Simulation summary

Br4KPdRb (space group Pmmm)
functional: PET-MAD-S 1.6 (machine-learned potential)
remark: without LO-TO splitting
maximum zone-center phonon frequency (no LO-TO splitting): 245 cm-1

rhombohedral FeLaO3, 5 GPa
functional: MACE-MPA-0 (machine-learned potential)
cell volume per atom: 12.2 A^3/atom
experimental value: FeLaO3 (Pnma) at ambient pressure: volume 12.11 Å³/atom (diffraction)

YO2 (space group C2/m)
functional: DFT-PBEsol
average Y-site bond length (8 nearest neighbors): 2.385 Å

MgSeTe2Zn2 (space group Imm2)
functional: DFT-PBEsol
ω_max(Γ) of the simulation cell: 279.6 cm-1

ordered CdGe0.5Si0.5P2 (space group I-4)
functional: DFT-PBEsol
hole conductivity effective mass (directional harmonic mean): 0.234 m0
G_Hill: 38.59 GPa
Young's modulus E in the Hill approximation: 99.36 GPa
elastic constant C11: 116.6 GPa
elastic constant C12: 58.38 GPa
elastic constant C13: 62.24 GPa

AgInGeTe4 (space group I-4)
functional: LC-ωPBE
calculated band gap Eg: 5.31 eV

ordered Ba1.5Sr0.5HfSe0.5S3.5 (space group P1)
functional: DFT-HSE06
calculated band gap Eg: 3.74 eV

ordered In0.2Al0.8P (space group I-4m2)
functional: DFT-PBEsol
remark: without LO-TO splitting
maximum zone-center phonon frequency (no LO-TO splitting): 462 cm-1